DFT results

Task: estimate the DFT (r2SCAN) result for GeHfO3 [R3m].
Answer: theoretical smallest direct gap 4.074 eV

Q: What does DD-r2SCANH give for Mg3Be2Se5 [R3m]?
A: The theoretical smallest direct gap is 4.499 eV.

Q: What does hybrid DFT (HSE06) give for GeSi3 [P3m1] (at 2 GPa)?
A: The theoretical smallest direct gap is 1.451 eV.

Task: estimate the hybrid DFT (HSE06) result for BaLi4As2 [R-3m].
Answer: theoretical smallest direct gap 1.900 eV

Q: What does hybrid DFT (HSE06) give for BaGaAlSe4 [P4/nbm] (-0.75% biaxial strain in the (001) plane)?
A: The theoretical smallest direct gap is 3.144 eV, the energy relative to the unstrained cell is 0.589 meV/atom and the mean in-plane stress, positive in tension is -0.434 GPa.

Q: What does DD-PBE0 give for BaNaSF [P4/nmm]?
A: The theoretical smallest direct gap is 5.311 eV.

Q: What does DFT (r2SCAN) give for Li2BaGeSe2S2 [Fmm2] (on the lattice of Li2PbGeSe2S2)?
A: The theoretical smallest direct gap is 2.108 eV.

Q: What does DFT (r2SCAN) give for AlInCuLiTe4 [I-4] (+3% uniaxial deformation along [110])?
A: The theoretical smallest direct gap is 1.526 eV.

Q: What does PBE0-1/3+SOC give for VYSe4 [I41/a]?
A: The theoretical smallest direct gap is 2.094 eV.

Q: What does r2SCANh give for SO2 [Ama2]?
A: The theoretical smallest direct gap is 6.010 eV.

Task: estimate the M08-HX result for rock-salt YN [Fm-3m] (+1.2% shear strain between [001] and [110]).
Answer: theoretical smallest direct gap 3.906 eV
In the lab, unstrained YN (Fm-3m) shows a smallest direct gap of 1.45 eV (powder, optical absorption edge).

Task: estimate the DFT (r2SCAN) result for RbHgScF6 [P312] (+2.4% uniaxial strain along [11-20], other dimensions held).
Answer: theoretical smallest direct gap 3.971 eV

Task: estimate the hybrid DFT (HSE06) result for ReLi3O4 [I-42m].
Answer: theoretical smallest direct gap 2.154 eV

Task: estimate the LDA (VWN) result for rhombohedral Se [R-3].
Answer: theoretical smallest direct gap 1.542 eV
In the lab, Se (P3221) shows a smallest direct gap of 1.95 eV (at an unstated temperature).

Task: estimate the SCAN0 result for NaCaLaBr6 [P3] (-2.25% biaxial strain in the (11-20) plane, other dimensions held).
Answer: theoretical smallest direct gap 5.979 eV

Q: What does DFT (r2SCAN) give for Be2Sn2P3As [C2]?
A: The theoretical smallest direct gap is 1.276 eV.

Task: estimate the DFT (PBEsol) result for Cd2SnGeP4 [I-4] (+1.2% biaxial strain in the (100) plane).
Answer: theoretical smallest direct gap 0.547 eV

Q: What does hybrid DFT (HSE06) give for ordered Cd0.5Hg0.5Se0.25Te0.75 [P3m1]?
A: The theoretical smallest direct gap is 0.247 eV.

Task: estimate the evGW0@r2SCAN result for Ba4SrO5 [I4/m].
Answer: theoretical smallest direct gap 3.539 eV

Task: estimate the DD-RSH-CAM result for Ca3PbO5 [P-43m].
Answer: theoretical smallest direct gap 2.404 eV

Q: What does HISS give for Pb3ZrSr4O12 [P-1] ((010) plane strained biaxially by +0.8%)?
A: The theoretical smallest direct gap is 2.682 eV.

Task: estimate the hybrid DFT (HSE06) result for Cs3Bi2Br9 [P-3m1] (-3% biaxial strain in the (0001) plane).
Answer: theoretical smallest direct gap 3.380 eV, energy relative to the unstrained cell 4.342 meV/atom and mean in-plane stress, positive in tension -0.615 GPa
In the lab, unstrained Cs3Bi2Br9 (P-3m1) shows an optical gap of 2.84 eV (spectroscopic ellipsometry).

Q: What does evGW0@r2SCAN give for AgInTe2 [I-42d] (-2.4% biaxial strain in the (100) plane, other dimensions held)?
A: The theoretical smallest direct gap is 1.026 eV.
In the lab, unstrained AgInTe2 (I-42d) shows a smallest direct gap of 1.12 eV (300 K, absorption).

Q: What does hybrid DFT (HSE06) give for MgZn4SSe4 [R3m] (at 4.5 GPa)?
A: The theoretical smallest direct gap is 2.829 eV.